DFT results

PBEsol gives a (111) film of In (about 9 Å thick) (remark: doubtful) a density of states within about 0.2 eV of the Fermi level of 0.383 states/eV per atom. LDA gives a free-standing 2D crystal of 4Hb-TaSe₂ [P6₃/mmc] (N = 3 layers) a density of states within about 0.2 eV of the Fermi level of 0.587 states/eV per atom. PBE+D3(BJ) gives the (100) facet of ordered Ba₀.₅Sr₀.₅Si₂ [I-4m2] (film thickness 9.0 Å) a density of states within about 0.2 eV of the Fermi level of 0.400 states/eV per atom. PBEsol gives the (100) facet of HfMoSi [Pnma] (film thickness 10.4 Å) a density of states within about 0.2 eV of the Fermi level of 0.648 states/eV per atom. PBE predicts that the (001) facet of Ti₃CN₂ [I4/mmm] (film thickness 19.1 Å) has a density of states within about 0.2 eV of the Fermi level of 0.343 states/eV per atom. PBEsol predicts that the (001) facet of HfGe₂ [Cmcm] (film thickness 3.8 Å) has a density of states within about 0.2 eV of the Fermi level of 0.809 states/eV per atom. WC gives a film, in (111) orientation, of NiAs₂ (roughly 10 angstroms thick) a density of states within about 0.2 eV of the Fermi level of 0.435 states/eV per atom. RPBE gives VOCl [Pmmn] a density of states within about 0.2 eV of the Fermi level of 0.768 states/eV per atom, a spin polarisation near the Fermi level of 100 % and a largest spin moment on one atom of 1.510 μB. In the lab, it shows an ordered moment of 1.3 μB (for V, roughly, at 2 K, by neutron diffraction, on a powder). PBEsol gives the (100) facet of Sc₂Ni₂Sn [P4/mbm] (film thickness 7.0 Å) a density of states within about 0.2 eV of the Fermi level of 0.715 states/eV per atom. PBEsol predicts that the (110) facet of Li₃Ag₂ [P4/mmm] (film thickness 6.7 Å) (remark: doubtful) has a density of states within about 0.2 eV of the Fermi level of 0.366 states/eV per atom. r2SCAN+rVV10 gives CsCl-type ScAg a density of states within about 0.2 eV of the Fermi level of 0.706 states/eV per atom and a mean Fermi velocity of 5.261 10⁵ m/s. PBEsol gives a film, in (100) orientation, of CaPd₂As₂ (~9 Å thick, indexed on the ordered crystal's axes, outermost As replaced by Sb) a density of states within about 0.2 eV of the Fermi level of 0.509 states/eV per atom. PBE predicts that the (100) surface of MnP-type PtGe [Pnma] (11.4 Å film) (remark: doubtful) has a density of states within about 0.2 eV of the Fermi level of 0.305 states/eV per atom. PBEsol predicts that the (110) facet of TaO₂ [I4₁/amd] (film thickness 7.1 Å) has a density of states within about 0.2 eV of the Fermi level of 0.139 states/eV per atom. PBE predicts that the (11-20) surface of VNbC2 [P-6m2] (8.8 Å film) has a density of states within about 0.2 eV of the Fermi level of 0.631 states/eV per atom. PBEsol predicts that the (0001) facet of CrSn₂ [P6₂22] (film thickness 12.4 Å) has a density of states within about 0.2 eV of the Fermi level of 0.784 states/eV per atom, a spin polarisation near the Fermi level of 7.83 % and a largest spin moment on one atom of 3.155 μB.